DFT results

We ran PBEsol+U on fluorine incorporated on the oxygen sublattice (site 3 of 8) in CuLiPO4 in P-1 (on 1 of 16 sublattice sites) and found that its cell spin magnetic moment is 3 Bohr magnetons and its maximum local spin moment is 0.619 Bohr magnetons.

We ran PBEsol on CoNiSi4 in C2/m and found that its unit cell dimension a is 12.51 Å, its length of lattice vector b is 3.769 Å, its lattice parameter c is 6.536 Å, its theoretical density is 5.036 g/cc, its avg. NN distance rNN is 2.293 Å and its conventional unit cell angle β is 100.1 degrees.

When phosphorus incorporated on the tellurium sublattice (site 2 of 3) in Zn4Cd2S3Te3 in Cm (on 1 of 9 sublattice sites) is calculated with PBE (remark: doubtful), the substitutional energy is 0.86 eV.

When the (001) surface of WMo in Imma (18.0 Å film) is calculated with PBEsol, the electronic DOS in a window of about ±0.2 eV centered on the Fermi energy is 0.642 states/eV per atom.

We ran r2SCAN on a 4H-germanium(10-10) slab (6.9 Å thick hydrogen-passivated film) and found that its calculated bandgap is 1.25 eV.

When TaNbN2 in P31m is calculated with PBE, the unit cell dimension a is 5.232 Å and the lattice parameter c is 5.839 Å.

When Na2CoRuO4 in C2/m is calculated with r2SCAN, the maximum local spin moment is 2.694 Bohr magnetons.

When Zn4HgSe4Te in Imm2 is calculated with Stillinger-Weber (force field), the lowest zone-center optical phonon frequency (negative if imaginary) is 44.34 cm^-1.

We ran LDA on a CoRu3(001) slab in C2/m (13.7 Å thin film) (remark: doubtful) and found that its work function is 4.93 eV.

We ran r2SCAN on CsCl-type FeTi and found that its electronic DOS in a window of about ±0.4 eV centered on the Fermi energy is 0.258 states/eV per atom.

We ran RPBE on the (110) surface of barium zinc fluoride (BaZnF4) in Cmc21 (8.0 Å thin film) (remark: doubtful: it includes the strain energy of another functional's geometry) and found that its surface energy per unit area is 0.46 J m-2.

When a neutral interstitial hydrogen atom in B2PAs in P-4m2 (32 atoms per supercell, pure elements as reference) is calculated with AM05 (remark: doubtful: it includes the strain energy of another functional's geometry), the defect formation enthalpy ΔHf is 2.23 eV.

We ran PBE on a neutral missing titanium atom (site 2 of 3) in Ti6HfN7 in P-1 (cell size N_atoms = 28) and found that its electronic DOS in a window of about ±0.4 eV centered on the Fermi energy is 0.350 states/eV per atom.

When a neutral Co-on-Fe antisite (site 4 of 4) in MnFe6Co in Amm2 (32-atom cell, from the pure elements) is calculated with r2SCAN (remark: doubtful: it includes the strain energy of another functional's geometry), the defect formation enthalpy ΔHf is -0.47 eV.

When a neutral missing yttrium atom in yttrium niobate (YNbO4) in P2/c (cell size N_atoms = 24) is calculated with PBEsol, the cell spin magnetic moment is 3 Bohr magnetons and the maximum local spin moment is 0.447 Bohr magnetons.

We ran r2SCAN on a HfWO4(100) slab in Pmn21 (6.1 Å thin film) and found that its EA is 3.31 eV.

We ran PBE on an In2SrP2(11-20) slab in P63/mmc (4.1 Å thin film) and found that its calculated lowest direct band-gap energy E_dir is 0.632 eV.

We ran LAK on B substituting for C (site 2 of 2) in Zr2CN in P-3m1 (1 in 9) (remark: doubtful: it includes the strain energy of another functional's geometry) and found that its substitutional energy is 1.20 eV.

We ran LDA on 2H-tin disulfide in P-3m1 and found that its calculated bandgap is 1.03 eV. Measurements on it find a band gap of 2.2 eV (CdI2 type, berndtite).

When the (11-20) surface of Zn4SSe3 in R3m (5.9 Å film) is calculated with r2SCAN, the ionization potential is 5.98 eV.

We ran r2SCAN on an Al2Ru6Nb3Ti(10-10) slab in P-3m1 (7.5 Å thin film) (remark: doubtful: it includes the strain energy of another functional's geometry) and found that its surface energy per unit area is 2.87 J m-2.

When a Hg2P3Cl(001) slab in C2/c (7.5 Å thin film) is calculated with PBEsol, the avg. NN distance rNN is 2.371 Å, the film thickness t from the outermost nuclear positions is 7.176 Å and the minimum distance between any two atoms is 2.108 Å.

When a two-dimensional crystal of hexagonal gallium(II) sulfide (thickness 1 layer) is calculated with LDA, the calculated bandgap is 2.49 eV. In experiments on GaS (2H hexagonal, P63/mmc), the band gap is 2.7 eV (few layers, 5 layers, spectroscopic imaging ellipsometry).

When the (001) surface of Ta in Im-3m (4.9 Å film) is calculated with PBEsol, the avg. NN distance rNN is 2.722 Å, the film thickness t from the outermost nuclear positions is 2.853 Å and the minimum distance between any two atoms is 2.722 Å.